Simulation summary

rhombohedral magnesium germanium nitride (No. 160) was studied in PET-MAD-S 1.6 (machine-learned potential), where its Voigt–Reuss–Hill shear modulus equals 81.42 GPa, its Young's modulus (Voigt–Reuss–Hill average) equals 203.6 GPa, its stiffness matrix element C11 equals 272.8 GPa, its stiffness matrix element C12 equals 84.30 GPa, its stiffness matrix element C13 equals 46.83 GPa and its stiffness matrix element C33 equals 319.9 GPa. Within AM05, rhombohedral Mg1 Pd1 (No. 166) is found to have an atomic volume of 15.7 Å³/atom. Experiment gives Mg1 Pd1 (Pm-3m) a volume of 15.78 Å³/atom (diffraction). orthorhombic Mg1 Se2 Zn1 (No. 31) was studied in r2SCAN, where its mean separation ⟨d⟩ between zinc and its 4 closest neighbors equals 2.476 Å. trigonal Al3 As2 P1 (No. 156) was studied in GFN1-xTB (tight binding), where its K$_{0}$ equals 68 GPa.